Computed values

Hf4SiC2 [P2_1/m, monoclinic], germanium-on-carbon substitution, 1 in every 8 substituted by rev-vdW-DF2 (remark: doubtful: it includes the strain energy of another functional's geometry) → substitutional energy 2.45 eV
Ga7AlSe5S3 [P3m1], neutral S vacancy (site 2 of 3), 48-atom cell by r2SCAN+D3(BJ) → average nearest-neighbor outward relaxation at the defect site -0.250 angstrom, largest displacement of a host atom 0.250 angstrom
C15 ZrIr2 by mBEEF → atomic volume 16.2 A^3/atom [experiment: volume = 16.61 Å³/atom (diffraction)]
Zr3Ga3Al [C2/m, monoclinic] by HSE06 → calculated VBM–CBM gap 0.00 eV